Computed values

Within MACE-MPA-0 (machine-learned potential), Cd₆S₅Se (#8) (+1% biaxial strain in the (001) plane) is found to have a volume of 27 Å³ per atom.
Within MACE-MPA-0+D3(BJ) (machine-learned potential), Al₃P₂As (#119) is found to have a bulk modulus of 99 GPa.
Within r²SCAN, Sc2GeHfO7 (Cm) (+2% biaxial strain in the (001) plane) is found to have a longest distance from Ge to its first shell of neighbours of 1.799 Å and a strain normal to the (001) plane of -1.859 %.
Within PBE+rVV10L, fcc aluminium is found to have a volume of 16 Å³ per atom. In the lab, Al (Fm-3m) shows a volume of 16.41 Å³/atom (diffraction).
scandium aluminum nitride (Sc₃AlN₄) (#65) (+2% uniaxial strain along [001], other dimensions held) was studied in DFT-LDA (remark: doubtful: the gap is so narrow that the bands may be crossed or inverted), where its computed band gap equals 0.0 eV.
Ga3ScO6 (R3) was studied in GGA-PBE, where its formation energy equals -2.2 eV per atom.
Within GGA-PBE, RuCoAl2 (I4/mmm) is found to have a computed band gap of 0.0 eV.
cadmium zinc sulfide (CdZnS₂) (#115) was studied in GGA-PBEsol, where its lowest optical phonon at the zone centre (negative if imaginary) equals 67.22 cm⁻¹ and its long-wavelength refractive index (mean over directions) equals 2.515.
the Ag-Cu-Al compound Ag₂CuAl (#123) (at 16 GPa) was studied in GGA-PBEsol, where its change in volume equals -9.277 %.
the Co-Pt-Cu compound CoPtCu₂ (#10) was studied in r2SCAN+rVV10, where its density of states within about 0.2 eV of the Fermi level equals 0.478 states/eV per atom, its mean Fermi velocity equals 4.941 10⁵ m/s, its spin polarisation near the Fermi level equals -39.85 % and its largest spin moment on one atom equals 2.109 μB.
Ru₄GeSi₃ (#146) (+1.2% biaxial strain in the (11-20) plane) was studied in PET-MAD-S 1.6+D3(BJ) (machine-learned potential), where its volume equals 13 Å³ per atom.
copper gallium aluminum oxide (Cu₂GaAlO₄) (#164) was studied in r²SCAN, where its lowest optical phonon at the zone centre (negative if imaginary) equals 63.19 cm⁻¹.
Within MACE-MPA-0 (machine-learned potential), Sn3CuO4 (P4mm) (remark: doubtful: it includes the strain energy of another functional's geometry) is found to have a formation energy of -1.2 eV per atom.
GaAlB2N4 (Pmm2) was studied in r²SCAN, where its computed smallest direct gap equals 3.308 eV.
Within AM05, SrTiO₃ (strontium titanium trioxide) (#160) is found to have a formation energy of -3.3 eV per atom. In the lab, SrTiO3 (Pm-3m) shows a formation enthalpy of -1672.4 kJ/mol (298 K).
Within PBE+D3(BJ), AsSb₃Se₃Te₃ (#160) is found to have a volume of 28 Å³ per atom.
Within mBJ, magnesium zinc scandium oxide (MgZnSc₄O₈) (#216) (on the lattice of MgZnIn4O8) is found to have a hole mass (harmonic mean over directions) of 1.579 m_e.
Ag2FBr (Amm2) was studied in AM05 (remark: doubtful: the cell's symmetry or starting geometry may have kept it from a lower structure), where its volume equals 20 Å³ per atom.
InAl₂NSb₂ (#119) was studied in GGA-PBE, where its volume equals 23 Å³ per atom.
Sn₅Ge₃Si₄ (#156) (-1.5% uniaxial strain along [1-100]) was studied in GGA-PBEsol, where its mean transverse strain equals 0.417 %.
indium gallium phosphide (In₃Ga₂P₅) (#160) (-4.5% biaxial strain in the (0001) plane, other dimensions held) was studied in GGA-PBEsol (remark: doubtful), where its mean electron effective mass equals 0.10 electron masses.
GaAl₅Sb₃As₃ (#156) was studied in PET-OMat-S (machine-learned potential) (remark: without LO-TO splitting), where its highest zone-center phonon frequency equals 358 cm⁻¹.
Within GGA-PBE, rocksalt zirconium(III) nitride (#225) (remark: without LO-TO splitting) is found to have a highest zone-center phonon frequency of 477 cm⁻¹.
MgCd2SnO4 (Amm2) was studied in MACE-MPA-0 (machine-learned potential), where its volume equals 15 Å³ per atom.